First-principles data

Calculations on AlNi₃ (P4/mmm) (in the unit cell of Cu₃Al) with DFT (LDA) yield a density of states within about 0.2 eV of the Fermi level of 0.988 states/eV per atom, a mean Fermi velocity of 2.199 10⁵ m/s, a spin polarisation near the Fermi level of -48.51 % and a largest spin moment on one atom of 0.240 μB. Experimentally, unstrained AlNi3 (cubic Cu3Au type (L1_2), Pm-3m) has an ordered moment of 0.075 μB (for Ni, magnetisation). With DFT (LDA), we obtain for W₄HfC₅ (R3̄m) (remark: doubtful) a density of states within about 0.2 eV of the Fermi level of 0.415 states/eV per atom. With DFT-r2SCAN, we obtain for Nb₂SrC₂ (P2/m) (biaxially strained by -1% in the (001) plane) a density of states within about 0.2 eV of the Fermi level of 0.491 states/eV per atom, an energy relative to the unstrained cell of 2.364 meV/atom and a mean in-plane stress, positive in tension of -2.014 GPa. With DFT-r2SCAN, we obtain for MoNaSO (R3m) (biaxially strained by -1% in the (0001) plane) a density of states within about 0.2 eV of the Fermi level of 0.379 states/eV per atom, a mean Fermi velocity of 4.723 10⁵ m/s, an energy relative to the unstrained cell of 1.970 meV/atom and a mean in-plane stress, positive in tension of -2.275 GPa. With DFT-PBEsol, we obtain for MnPt₂Fe (P4/mmm) (remark: not the ground state) a density of states within about 0.2 eV of the Fermi level of 1.185 states/eV per atom, a mean Fermi velocity of 3.201 10⁵ m/s, a spin polarisation near the Fermi level of -14.41 % and a largest spin moment on one atom of 3.168 μB. Calculations on Ta₂WN₃ (P6̄m2) with DFT-PBEsol yield a density of states within about 0.2 eV of the Fermi level of 0.364 states/eV per atom. With DFT-PBEsol, we obtain for SnZn₂Hg (F4̄3m) (external pressure of 4 GPa) (remark: doubtful) a density of states within about 0.2 eV of the Fermi level of 0.355 states/eV per atom. With DFT-PBEsol, we obtain for FeCoPdNi (Pmmm) a density of states within about 0.2 eV of the Fermi level of 0.727 states/eV per atom, a mean Fermi velocity of 3.251 10⁵ m/s, a spin polarisation near the Fermi level of -61.29 % and a largest spin moment on one atom of 2.850 μB.